Calculated properties

Task: estimate the GGA-PBE result for PdIrCo4Pt2 (P2/c) (2 + 2 superlattice).
Answer: total magnetic moment per atom 1.07 μ_B/atom

Q: What does GGA-PBEsol give for Pb2FeSe2Te (P3m1)?
A: The total magnetic moment per atom is 0.63 μ_B/atom.

Task: estimate the PBE+D3(BJ) result for AlSe4V (P2/m, no. 10).
Answer: total magnetic moment per atom 0.06 μ_B/atom

Task: estimate the LDA (VWN) result for AlFe2 (Fd-3m, no. 227).
Answer: total magnetic moment per atom 0.87 μ_B/atom

Task: estimate the PW91 result for L21 Co2MnSb.
Answer: total magnetic moment per atom 1.50 μ_B/atom

Task: estimate the RPBE result for CsI3V (P6_3/mmc, no. 194).
Answer: total magnetic moment per atom 0.60 μ_B/atom

Task: estimate the r²SCAN result for Mn3Pb2V3 (P-6m2, no. 187) (remark: doubtful).
Answer: total magnetic moment per atom 0.41 μ_B/atom

Q: What does LDA (VWN) give for CoFe2MnNi2Pd2 (Pmmm, no. 47) (2 + 2 superlattice)?
A: The total magnetic moment per atom is 1.44 μ_B/atom.

Q: What does GGA-PBE give for ordered MnNiSe0.5S0.5Te (P3m1, no. 156) (2 + 2 superlattice) (remark: doubtful)?
A: The total magnetic moment per atom is 0.79 μ_B/atom.

Task: estimate the LDA result for CHgMn6NZn (P4mm, no. 99) (1 + 1 superlattice).
Answer: total magnetic moment per atom 1.31 μ_B/atom

Q: What does LDA give for FePdNiPt (P4/mmm) (1 + 1 superlattice)?
A: The total magnetic moment per atom is 1.09 μ_B/atom.

Task: estimate the HSEsol result for CuI8In2Na (P3m1, no. 156) (1 + 1 superlattice).
Answer: total magnetic moment per atom 0.02 μ_B/atom

Task: estimate the r²SCAN result for O6PbRuSnZr (R3m, no. 160) (1 + 1 superlattice).
Answer: total magnetic moment per atom 0.20 μ_B/atom

Task: estimate the r²SCAN result for a two-dimensional (2D) nanosheet of FeI2 (two layers, parallel, I over a deeper I).
Answer: total magnetic moment per atom 1.33 μ_B/atom

Q: What does GGA-PBE give for a two-dimensional (2D) nanosheet of Bi2MnTe4 (two layers, turned 180°, Te over Te)?
A: The total magnetic moment per atom is 0.71 μ_B/atom.

Q: What does PW91 give for a two-dimensional (2D) nanosheet of Te2V (two layers, turned 180°, Te over a deeper Te)?
A: The total magnetic moment per atom is 0.30 μ_B/atom.

Task: estimate the LDA result for a two-dimensional (2D) nanosheet of Cr2S2Se (two layers, parallel, S over Cr).
Answer: total magnetic moment per atom 0.79 μ_B/atom

Task: estimate the rSCAN result for Cu2MnSnSe2S2 (Fmm2) (1 + 1 superlattice).
Answer: total magnetic moment per atom 0.62 μ_B/atom

Task: estimate the LAK result for FePtNi2 (Pmm2).
Answer: total magnetic moment per atom 1.33 μ_B/atom

Q: What does PBE+D3(BJ) give for a two-dimensional (2D) nanosheet of MnS2 (two layers, turned 180°, S over Mn)?
A: The total magnetic moment per atom is 0.96 μ_B/atom.

Task: estimate the GGA-PBEsol result for CCrHfN (P3m1, no. 156) (remark: not the ground state).
Answer: total magnetic moment per atom 0.44 μ_B/atom

Q: What does GGA-PBE give for CoCu2Ni2Pt (P3m1, no. 156) (1 + 1 superlattice)?
A: The total magnetic moment per atom is 0.48 μ_B/atom.

Q: What does SCAN give for Mn2CuCoSnGe (P-6m2) (1 + 1 superlattice)?
A: The total magnetic moment per atom is 1.34 μ_B/atom.

Q: What does RPBE give for YMnCo (Imma)?
A: The total magnetic moment per atom is 0.86 μ_B/atom.

Task: estimate the HSE03 result for MnNiSTe (P3m1, no. 156) (remark: doubtful).
Answer: total magnetic moment per atom 0.75 μ_B/atom

Task: estimate the r²SCAN result for FeMo (Pm-3m) (1 + 1 superlattice).
Answer: total magnetic moment per atom 1.08 μ_B/atom

Task: estimate the LDA (VWN) result for FeMnPdNi (Pmmm).
Answer: total magnetic moment per atom 1.64 μ_B/atom

Q: What does WC give for ordered Sr0.5Ca0.5CoO2 (P4/mmm, no. 123) (2 + 2 superlattice)?
A: The total magnetic moment per atom is 0.53 μ_B/atom.

Q: What does GGA-PBE give for MnNiPdPt (Pmmm, no. 47)?
A: The total magnetic moment per atom is 1.13 μ_B/atom.

Q: What does SCAN give for Co2Ni2PdPt (P3m1, no. 156) (1 + 1 superlattice)?
A: The total magnetic moment per atom is 0.97 μ_B/atom.

Task: estimate the GGA-PBE result for SbAsFeGaO6 (R3) (2 + 2 superlattice) (remark: not the ground state).
Answer: total magnetic moment per atom 0.50 μ_B/atom

Q: What does revTPSS give for CoFeNiPt (Pmmm, no. 47)?
A: The total magnetic moment per atom is 1.42 μ_B/atom.
In experiments on Fe0.25Co0.25Ni0.25Pt0.25 (alloy, Fm-3m), the saturation moment per atom is 1.464 μB (magnetization isotherm at 50 K).